compound & symmetry & case & functional & volume [Å³/atom] & experiment \\
\hline
SnSiGeO$_6$ & P1 & under biaxial strain of +0.8% in the (010) plane & PBEsol & 14.5 & - \\
aluminum & Fm$\bar{3}$m & - & PBEsol+D3(BJ) & 15.6 & volume 16.41 Å³/atom (diffraction) \\
BePb2S2Se & P3m1 & - & r2SCAN & 27.2 & - \\
Ta2V3Si & P63/mmc & +1.5% biaxial strain in the (0001) plane & r2SCAN & 14.8 & - \\